[DFT (r2SCAN)] Mg2Si (Fm-3m): heat of formation = -0.20 eV/atom; vs measured: formation enthalpy = -67 kJ/mol
[PBE0] Fe2Ca2O5 (Pnma): heat of formation = -2.38 eV/atom; vs measured: formation enthalpy = -511.3 kcal/mol, or -2.4636 eV/atom (298 K)
[DFT (LDA)] Ga2SrS4 (Fddd): heat of formation = -1.23 eV/atom
[BEEF-vdW] CsCl-type AuCs: heat of formation = -0.52 eV/atom
[HSE06+D3] TaCl3 (C2/m): heat of formation = -1.36 eV/atom; vs measured: TaCl3 (phase not stated): formation enthalpy = -130.5 kcal/mol (298 K)
[vdW-DF3-opt2] Lu7CsSe11 (Cmce): heat of formation = -1.81 eV/atom
[r2SCANh] MoCdTeO6 (P-42_1m): heat of formation = -1.62 eV/atom
[PBE+D3] kesterite Cu2ZnGeS4 (I-4): heat of formation = -0.47 eV/atom
[rev-vdW-DF2] RbH2PO4 (I-42d): heat of formation = -1.89 eV/atom; vs measured: formation enthalpy = -1569.7 kJ/mol, or -2.0336 eV/atom (298 K)
[DFT (r2SCAN)] EuF3 (Pnma): heat of formation = -3.99 eV/atom; vs measured: formation enthalpy = -1584 kJ/mol
[r2SCAN+D3] columbite Nb2CoO6: heat of formation = -2.55 eV/atom
[HSE06+D3] P2Se5 (P21/c): heat of formation = -0.01 eV/atom
[PBE0] monoclinic Ni3Ta: heat of formation = -0.31 eV/atom
[hybrid DFT (HSE06)] Heusler Ni2NbGa (Fm-3m): heat of formation = -0.39 eV/atom
[B3LYP] hexagonal HfB2: heat of formation = -0.95 eV/atom; vs measured: formation enthalpy = -334.7 kJ/mol (hexagonal, 298 K)
[HSEsol] orthorhombic FeYO3 (Pnma): heat of formation = -2.85 eV/atom